GW (G0W0 from PBE) run on trigonal GaN3ScY in P3m1 finished: theoretical band-gap energy = 1.53 eV
PET-OMat-S (machine-learned potential) run on orthorhombic Ag2Mo in Immm finished: mean atomic volume = 16.8 Å^3/atom
DFT (PBEsol) run on stishovite (O2Si) in P42/mnm, ε_[110] = +2%, uniaxial finished: softest optical mode frequency at q = 0 (negative if unstable) = 219.4 1/cm, isotropic average of the lattice thermal conductivity tensor at room temperature = 63.01 W/m-K, phonon thermal conductivity perpendicular to the c-axis at room temperature = 46.82 W/m-K, c-axis lattice thermal conductivity at room temperature = 95.38 W/m-K, mean phonon thermal conductivity κph at room temperature, excluding phonon-isotope scattering = 64.04 W/m-K [experiment: unstrained O2Si (P42/mnm): thermal conductivity = 80 W/(m K) (single crystal, 295 K, time-domain thermoreflectance)]
DFT (r2SCAN) run on tetragonal OSZn2 in P-4m2 finished: mean atomic volume = 15.3 Å^3/atom
DFT (PBE) run on tetragonal AgAl2Ti in I-4m2 finished: density of states within about 0.2 eV of the Fermi energy = 0.789 states/eV per atom, mean carrier speed at the Fermi energy = 3.724 10⁵ m/s
DFT (LDA) run on tetragonal N3VZr2 in I4/mmm (remark: not the ground state; doubtful) finished: mean atomic volume = 10.6 Å^3/atom
DFT (PBEsol) run on trigonal AlN2Y in P3m1, +1% (0001) biaxial strain finished: lattice parameter a = 3.494 angstrom, lattice parameter c = 5.377 angstrom, calculated density = 4.203 g/cc, average nearest-neighbor distance = 1.982 angstrom, smallest first-neighbour distance of yttrium = 2.144 angstrom, distance from yttrium to the furthest atom in its first coordination sphere = 2.330 angstrom
PET-OMAD-S (machine-learned potential) run on tetragonal HfN3Zr2 in I4/mmm finished: incompressibility = 254 GPa